formula; symmetry; case; theory; remark; result; experiment
PdSn; P63/mmc, #194; (11-20) surface, 6.1 Å thin film; EV93; -; density of states within about 0.2 eV of the Fermi level 0.481 states/eV per atom; -
VCu2; I4/mmm, #139; (101) surface, 9.8 Å thin film; r²SCAN+D3(BJ)-ATM; -; density of states within about 0.2 eV of the Fermi level 0.903 states/eV per atom; -
Ge3Si; R-3; -; r²SCAN+rVV10; -; density of states within about 0.4 eV of the Fermi level 0.171 states/eV per atom; -
AlB2AsPSb; Cm, #8; -; r2SCAN; -; "hole mass (harmonic mean over directions) 0.270 m_e; shear modulus (Hill average) 75.97 GPa; Young's modulus (Hill average) 182.5 GPa; energy of mixing from AlB2P2Sb and AlB2As2Sb in the P3m1 structure 0.844 meV/atom; Poisson's ratio (Hill average) 0.201; Vickers hardness (empirical estimate) 11.47 GPa"; -
Mg4Hf2Zr2Cu3AgIn4; Cmm2, #35; -; r2SCAN; doubtful; density of states within about 0.4 eV of the Fermi level 0.429 states/eV per atom; -
Zn3CoF8; C2/m, #12; -; PBEsol; -; largest spin moment on one atom 2.549 μB; -
PtAg; -; slab model of the (110) surface, t_film ≈ 8 Å, surface ∥ parent {100}_cubic, outermost Ag → Cd; r2SCAN; doubtful; work function 4.7 eV; -
O1-NiO2; P-3m1; P substituting for Ni, 1 in 9; HSE06+D3(BJ); -; "theoretical widest gap near the Fermi level 2.237 eV; theoretical gap between filled and empty levels 0.000 eV"; -
ScNiAl; P-62m, #189; (10-10) surface, 5.9 Å thin film; r2SCAN; -; surface energy 1.9 J/m²; -
alpha-PbO2-type germanium oxide; Pbcn, #60; -; DD-PBE0; -; "theoretical widest gap near the Fermi level 4.651 eV; theoretical gap between filled and empty levels 4.651 eV"; GeO2 (rutile, P42/mnm): band gap 4.68 eV
tetragonal SrCuO2; -; -; v2-sregTM; -; density of states within about 0.4 eV of the Fermi level 0.181 states/eV per atom; -
CsRbHgTe; F-43m, #216; Rb_{Cs}⁰ defect, supercell size: 32 atoms, reference: pure elements; SCAN+rVV10; -; formation energy 0.0 eV; -
Pd2Zn5; P4/mbm, #127; (100) surface, 13.1 Å thin film; HSE06; -; work function 4.3 eV; -
LaRuNiAs2; P4/nmm; (100) surface, 6.4 Å film; PBEsol; -; density of states within about 0.2 eV of the Fermi level 0.788 states/eV per atom; -
Cd2HgZn3Se6; P3m1; neutral Zn interstitial, 36-atom cell, from the pure elements; r2SCAN; -; formation energy 2.1 eV; -
SiC2N4; Pn-3m, #224; Au_{Si} defect, on 1 of 8 sublattice sites; PBEsol; -; "net spin moment of the cell 3 μB; largest spin moment on one atom 0.710 μB"; -
IrRhCo2Al4; P4/mmm, #123; -; PBEsol; -; net magnetic moment 0.0 μB per atom; -
Nb3GaC2; P63/mmc, #194; -; LDA; -; density of states within about 0.4 eV of the Fermi level 0.318 states/eV per atom; -
Cd3HgZn2S6; P3m1, #156; Te_{S} defect (site 5 of 6), on 1 of 18 sublattice sites; DD-r²SCANH; -; "theoretical widest gap near the Fermi level 2.204 eV; theoretical gap between filled and empty levels 2.204 eV"; -
MgZn2O3; C2221, #20; Al_{Mg} defect, on 1 of 8 sublattice sites; HSE06; -; "theoretical widest gap near the Fermi level 3.033 eV; theoretical gap between filled and empty levels 0.000 eV"; MgZn2O3 (alloy, P63mc): band gap 3.99 eV (film, optical transmission)
ZrAu; P4/mmm, #123; -; r2SCAN; -; volume 20 Å³ per atom; -
NaYSSe; R3m, #160; -; r²SCAN+D3(BJ)-ATM; -; formation energy -2.1 eV per atom; -
TbNiBC; P4/nmm, #129; Pd_{Ni} defect, on 1 of 8 sublattice sites; HSE06; doubtful: it includes the strain energy of another functional's geometry; substitution energy -0.3 eV; -
Ga2S2Te; R-3m; -; HSE06+D3(BJ); -; theoretical band gap 0.0 eV; -
SrNiSi; P4/nmm, #129; Vac_{Sr}⁰ defect, supercell size: 24 atoms, reference: pure elements; PET-OMat-S (machine-learned potential); -; formation energy 1.7 eV; -
CoSe2; Fd-3m; (001) surface, 9.6 Å film; LDA; -; density of states within about 0.2 eV of the Fermi level 0.779 states/eV per atom; -
AlB2-type BaGa2; P6/mmm, #191; -; LDA; -; density of states within about 0.4 eV of the Fermi level 0.645 states/eV per atom; -
Co3Al; Fm-3m, #225; (110) surface, 4.0 Å thin film; PBEsol+SOC; -; net magnetic moment 1.0 μB per atom; -
Cu2ZnGa2S5; Cm, #8; -; r2SCAN; -; "onset of strong absorption (10 per μm) 2.616 eV; reflectance at 589 nm 24.23 %; refractive index at 589 nm 2.909; extinction coefficient at 589 nm 0.277; refractive index at 193 nm 2.666; extinction coefficient at 193 nm 1.758"; -
CuAl2O4 (copper(II) aluminate); Fd-3m, #227; W_{Al} defect, on 1 of 16 sublattice sites; r2SCAN; -; "lattice constant a 8.139 Å; mean distance from the doped site to its 6 nearest neighbours 1.933 Å; change in volume per atom 2.474 %"; -
Hf2Zr3Se10; C2/m, #12; -; LDA; -; theoretical smallest direct gap 0.391 eV; -
TiMo2NbS8; Imm2, #44; Vac_{S}⁰ defect (site 3 of 4), supercell size: 24 atoms; HSE06+D3(BJ); -; "density of states within about 0.4 eV of the Fermi level 0.121 states/eV per atom; spin polarisation near the Fermi level 26.34 %; net spin moment of the cell 2.116 μB; largest spin moment on one atom 0.429 μB"; -